With DFT-PBEsol, we obtain for B substituting for Si (site 4 of 4) in GeSnSi4N8 in P1 (1 in 8) a lattice parameter a of 5.713 Å, a length of lattice vector b of 5.776 Å, a lattice parameter c of 5.767 Å, a ⟨d⟩ from the doped site to its 4 NNs of 1.658 Å and a relative change in volume per atom of -2.213 %. Calculations on K2AgTaS4 (potassium silver tantalum sulfide) in #70 with DFT-PBE yield a lattice parameter a of 5.971 Å, a length of lattice vector b of 13.52 Å, a lattice parameter c of 23.14 Å, a density ρ of 3.522 g cm⁻³, an average nearest-neighbor distance of 2.608 Å and a minimum nearest-neighbour distance of 2.301 Å. Experimentally, it has a = 5.929, b = 13.197, c = 22.645 Å (diffraction, on the paper's own axes). With DFT (r2SCAN), we obtain for Ti2TaPd3Ge3 (titanium tantalum palladium germanide) in #38 a lattice parameter a of 3.764 Å, a length of lattice vector b of 11.34 Å, a lattice parameter c of 6.591 Å, a density ρ of 9.606 g cm⁻³, an average nearest-neighbor distance of 2.552 Å and an average bond length from Ge to its 9 closest atoms of 2.629 Å. Calculations on the point defect Sb_Sn in Ag-Zn-Cd-Sn compound Ag3Zn3CdSn in #25 (substituted fraction x = 1/4) with DFT-PBEsol yield a lattice parameter a of 3.145 Å, a length of lattice vector b of 8.345 Å, a lattice parameter c of 5.464 Å, a ⟨d⟩ from the doped site to its 14 NNs of 3.172 Å and a relative change in volume per atom of 0.539 %.